DFT results

fluorite-type PtSn₂ was studied in DFT (PBEsol) (remark: without LO-TO splitting), where its highest zone-center phonon frequency equals 144 cm⁻¹.

Within DFT (PBE), Ti3MoN2 (Imm2) (-3% biaxial strain in the (001) plane) is found to have a volume of 12.1 Å³ per atom.

hexagonal diamond (C) (+1.6% biaxial strain in the (0001) plane) was studied in RPBE, where its hole mass (harmonic mean over directions) equals 0.455 m_e, its energy relative to the unstrained cell equals 10.97 meV/atom and its mean in-plane stress, positive in tension equals 18.43 GPa. In experiments on unstrained C (diamond, Fd-3m), the hole mass is 1.1 m_e (300 K).

fcc Mg was studied in PET-OMat-S (machine-learned potential), where its shear modulus (Hill average) equals 12.10 GPa, its Young's modulus (Hill average) equals 31.65 GPa, its energy relative to the P63/mmc structure equals 5.82 meV/atom, its Poisson's ratio (Hill average) equals 0.308, its longitudinal speed of sound in a polycrystal equals 4.972 km/s and its transverse speed of sound in a polycrystal equals 2.617 km/s. In the lab, Mg (P63/mmc) shows a shear modulus of 16.5 GPa (298 K), a Poisson's ratio of 0.291 (293 K, isotropic aggregate), a longitudinal speed of sound of 5823 m/s (293 K) and a transverse speed of sound of 3.05 km/s (polycrystal, 295 K). In the lab, Mg (hcp, P63/mmc) shows a Young's modulus of 45 GPa (298 K).

Within MACE-MPA-0 (machine-learned potential), trigonal ScCu₂AlO₄ (P3̄m1) is found to have a shear modulus (Hill average) of 49.47 GPa, a Young's modulus (Hill average) of 132.3 GPa, an elastic constant C11 of 196.4 GPa, an elastic constant C12 of 74.97 GPa, an elastic constant C13 of 87.50 GPa and an elastic constant C33 of 387.3 GPa.

orthorhombic LiGaAsCl (I2₁2₁2₁) was studied in MACE-MPA-0 (machine-learned potential) (remark: without LO-TO splitting), where its highest zone-center phonon frequency equals 343 cm⁻¹.

tetragonal ordered HgS₀.₆Te₀.₄ (I4/mmm) was studied in PET-OMat-S (machine-learned potential), where its lowest optical phonon at the zone centre (negative if imaginary) equals -49.93 cm⁻¹.

Within DFT (PBE), rhombohedral MnHfO₃ (R3c) is found to have a formation energy of -2.66 eV per atom.

Within CHGNet 0.3.0 (machine-learned potential), tetragonal TiVO₄ (I4̄m2) (-0.5% uniaxial strain along [001]) is found to have a volume of 11.6 Å³ per atom.

orthorhombic HfSi₂O₆ (C222) was studied in PBE0@PBE, where its theoretical smallest direct gap equals 7.704 eV.

trigonal ScIn₂N₃ (P3m1) was studied in DFT (PBEsol) (remark: doubtful), where its hole mass (harmonic mean over directions) equals 0.710 m_e.

Within DFT (PBE), a sheet of ZrMo2O8 (remark: doubtful) is found to have a hole mass (harmonic mean over directions) of 5.781 m_e.